Computed values

Crystal	Space group	System	lab value	Functional	Result
Sb2PCl	P3m1	at 1.5 GPa	-	GGA-PBEsol	lattice parameter a 3.754 Å; lattice constant c 23.48 Å; crystallographic density Dx 5.388 g/cm^3; average nearest-neighbor distance 2.773 Å; smallest first-neighbour distance of phosphorus 2.570 Å; maximum distance from P to its first-shell neighbors 2.625 Å
AgCu3Ni2Sn2	Pm	+2% biaxial strain in the (001) plane	-	GGA-PBEsol	lattice parameter a 5.462 Å; cell length b 4.408 Å; lattice constant c 5.420 Å; crystallographic density Dx 9.492 g/cm^3; average nearest-neighbor distance 2.605 Å; smallest first-neighbour distance of nickel 2.604 Å
Se	P3121	-	a = 4.368, c = 4.958 Å (trigonal chain structure, x-ray diffraction), density = 4.79 g/cm³ (α, blue, hexagonal, 293 K)	PBE+D3(BJ)	lattice parameter a 4.061 Å; lattice constant c 5.133 Å; crystallographic density Dx 5.366 g/cm^3; average nearest-neighbor distance 2.444 Å
TlPbCl2Br	Pmma	pressurized to 3 GPa	-	GGA-PBEsol	lattice parameter a 14.22 Å; cell length b 3.823 Å; lattice constant c 5.677 Å; crystallographic density Dx 6.051 g/cm^3; average nearest-neighbor distance 2.875 Å; smallest first-neighbour distance of chlorine 2.808 Å
HfWCSi	R3m	-0.8% biaxial strain in the (0001) plane	-	r2SCAN meta-GGA	lattice parameter a 3.218 Å; lattice constant c 18.92 Å; crystallographic density Dx 11.82 g/cm^3; average nearest-neighbor distance 2.285 Å; smallest first-neighbour distance of tungsten 2.153 Å; maximum distance from W to its first-shell neighbors 2.153 Å
chalcopyrite ZnSnAs2	I-42d	-	a = 5.851, c = 11.703 Å (experimental value quoted from earlier work), density = 5.53 g/cm³ (chalcopyrite, pycnometric)	GGA-PBE	lattice parameter a 5.942 Å; lattice constant c 11.93 Å; crystallographic density Dx 5.265 g/cm^3; average nearest-neighbor distance 2.538 Å; smallest first-neighbour distance of tin 2.660 Å; maximum distance from Sn to its first-shell neighbors 2.660 Å
Al3PAs2	P3m1	-	-	GGA-PBE	lattice parameter a 3.999 Å; lattice constant c 9.796 Å; crystallographic density Dx 3.204 g/cm^3; average nearest-neighbor distance 2.431 Å; smallest first-neighbour distance of aluminum 2.387 Å; maximum distance from Al to its first-shell neighbors 2.480 Å
β-Ta	P42/mnm	-1% uniaxial strain parallel to [001]	unstrained Ta (β, P42/mnm): a = 10.194, c = 5.313 Å, density = 16.326 g/cm³	GGA-PBEsol	lattice parameter a 10.15 Å; lattice constant c 5.228 Å; crystallographic density Dx 16.72 g/cm^3; average nearest-neighbor distance 2.699 Å; smallest first-neighbour distance of tantalum 2.608 Å; maximum distance from Ta to its first-shell neighbors 3.331 Å
SrLuCuS3	Cmcm	+3% equibiaxial strain in (001)	SrLuCuS3 (Cmcm): a = 3.911, b = 12.95, c = 10.021 Å (powder XRD, on the paper's own axes)	r2SCAN meta-GGA	lattice parameter a 4.011 Å; cell length b 13.37 Å; lattice constant c 9.882 Å; crystallographic density Dx 5.295 g/cm^3; average nearest-neighbor distance 2.513 Å; smallest first-neighbour distance of strontium 3.053 Å
Ca2TiSiO6	P4/mmm	+1% uniaxial strain parallel to [110]	-	GGA-PBEsol	lattice parameter a 3.763 Å; lattice constant c 7.318 Å; crystallographic density Dx 4.041 g/cm^3; average nearest-neighbor distance 1.967 Å; smallest first-neighbour distance of oxygen 1.713 Å; maximum distance from O to its first-shell neighbors 1.881 Å
MnSe	R-3m	-2% equibiaxial strain in (0001)	unstrained MnSe (Fm-3m): density = 5.55 g/cm³ (288 K)	GGA-PBE	lattice parameter a 3.744 Å; lattice constant c 9.479 Å; crystallographic density Dx 5.798 g/cm^3; average nearest-neighbor distance 2.677 Å; smallest first-neighbour distance of manganese 2.677 Å; maximum distance from Mn to its first-shell neighbors 2.677 Å
Ge5Se2Te3	R-3m	at 1 GPa	-	r2SCAN meta-GGA	lattice parameter a 4.104 Å; lattice constant c 50.07 Å; crystallographic density Dx 6.164 g/cm^3; average nearest-neighbor distance 2.887 Å; smallest first-neighbour distance of selenium 2.826 Å; maximum distance from Se to its first-shell neighbors 2.831 Å
chalcopyrite BeSiN2	-	+2.4% uniaxial strain parallel to [001]	unstrained BeSiN2 (wurtzite, P63mc): density = 3.24 g/cm³ (X-ray density)	GGA-PBE	lattice parameter a 4.046 Å; lattice constant c 8.363 Å; crystallographic density Dx 3.158 g/cm^3; average nearest-neighbor distance 1.766 Å; smallest first-neighbour distance of beryllium 1.783 Å; maximum distance from Be to its first-shell neighbors 1.783 Å
WCo3	Pmmm	ferromagnetic configuration	-	GGA-PBEsol	lattice parameter a 2.594 Å; cell length b 3.471 Å; lattice constant c 5.087 Å; crystallographic density Dx 13.08 g/cm^3; average nearest-neighbor distance 2.443 Å
ordered Ga0.25Al0.75N	Pm	Pm configuration, 42% heteroatomic pairs	-	GGA-PBEsol	lattice parameter a 5.418 Å; cell length b 3.130 Å; lattice constant c 10.09 Å; crystallographic density Dx 4.014 g/cm^3; average nearest-neighbor distance 1.897 Å
In5Sc3N8	Cmm2	+0.75% biaxial strain in the (010) plane	-	GGA-PBEsol	lattice parameter a 7.048 Å; cell length b 6.955 Å; lattice constant c 9.877 Å; crystallographic density Dx 5.632 g/cm^3; average nearest-neighbor distance 2.126 Å; smallest first-neighbour distance of nitrogen 2.094 Å